According to SevenNet-0 (machine-learned potential), Ni4GeSi3 (Pm) (remark: without LO-TO splitting) has a highest-frequency Γ mode without LO–TO splitting of 348 1/cm.
At the DFT (PBE) level, Pb₂SSe₂Sn (#71) (remark: without LO-TO splitting) shows a highest-frequency Γ mode without LO–TO splitting of 178 1/cm.
At the DFT (PBE) level, rock-salt VN (Fm-3m) (remark: without LO-TO splitting) shows a highest-frequency Γ mode without LO–TO splitting of 363 1/cm.
At the PET-OMAD-S (machine-learned potential) level, CdHgMgS₃ (#156) (remark: without LO-TO splitting) shows a highest-frequency Γ mode without LO–TO splitting of 344 1/cm.
At the PET-MAD-S 1.6 (machine-learned potential) level, AlIn₄N₆Sc (#8) (remark: without LO-TO splitting) shows a highest-frequency Γ mode without LO–TO splitting of 668 1/cm.
At the SevenNet-l3i5 (machine-learned potential) level, Na₂NbO₆Ta (#25) (remark: without LO-TO splitting) shows a highest-frequency Γ mode without LO–TO splitting of 849 1/cm.
According to DFT (PBEsol), HgPbSTe (R3m) (on the lattice of CdPbSTe) (remark: without LO-TO splitting) has a highest-frequency Γ mode without LO–TO splitting of 171 1/cm.
At the PET-OMat-S (machine-learned potential) level, 2H-GaP (remark: without LO-TO splitting) shows a highest-frequency Γ mode without LO–TO splitting of 349 1/cm. Experiment gives GaP (zincblende, F-43m) a highest zone-centre phonon of 365 cm⁻¹ (quoted experimental phonon frequency).